First-principles data

Formula; Space group; Functional; Bulk modulus B [GPa]; measured
trigonal Sn3N4 (tin nitride); P31c; MACE-MPA-0 (machine-learned potential); 112; Sn3N4 (Fd-3m): bulk modulus = 158 GPa (powder, high-pressure X-ray diffraction in argon)
Ru4Sn3Si; R3; PET-MAD-S 1.6 (machine-learned potential); 147; -